Simulation summary

## MgSn3Se4 (space group Pm-3m, #221)
MACE-MPA-0 (machine-learned potential) results
B0: 48 GPa

## YPt2Si2 (space group P4/nmm), (100) surface, 8.4 Å film
PBEsol results
remark: doubtful: it includes the strain energy of another functional's geometry
surface energy σ: 1.5 J/m2

## 2H-germanium, N(Ge), under -2% of biaxial strain in the (0001) plane, 2.78% N
PBE results
unit-cell parameter a: 3.983 Å
c-axis lattice parameter: 6.635 Å
doped-site bond distance d_avg, averaged over the 4 nearest neighbours: 2.127 Å
relative change in mean atomic volume: -1.547 %

## cubic caesium tin bromide
r2SCAN results
mean atomic volume: 40 Å³ per atom

## RuB2 (ruthenium diboride) (space group Pmmn, #59)
r2SCAN+rVV10 results
N(E) within ~0.4 eV of EF: 0.228 states/eV per atom

## double perovskite barium yttrium niobate, (110) slab, 12.0 Å film
r2SCAN results
calculated Eg^dir: 2.971 eV
experiment: bulk Ba2YNbO6 (Fm-3m): band gap 3.8 eV (powder, diffuse reflectance)

## MgCdZn6O8 (space group Cm, #8), P(O) (site 2 of 6), 1 in 16
PBEsol results
remark: doubtful
net spin magnetisation per cell: 0.333 Bohr magnetons
maximum atom-resolved spin moment: 0.084 Bohr magnetons

## SnGeTe2 (space group Cm, #8)
PET-OMat-S (machine-learned potential) results
heat of formation: -0.2 eV/atom

## hcp iridium, Ir(i) (q = 0), 36-atom cell
PBEsol results
N(E) within ~0.4 eV of EF: 1.102 states/eV per atom

## MnBi (manganese bismuthide) (space group P6_3/mmc, #194), (10-10) slab, 7.3 Å film
PBEsol results
remark: doubtful
degree of spin polarisation around EF: -10.76 %

## Ga2Al2P3As (space group Cm, #8), (010) slab, 3.9 Å film
WC results
ionization potential: 5.7 eV

## MoPAs (space group Cmc2_1, #36), (010) slab, 11.6 Å film
PBE results
N(E) within ~0.2 eV of EF: 0.348 states/eV per atom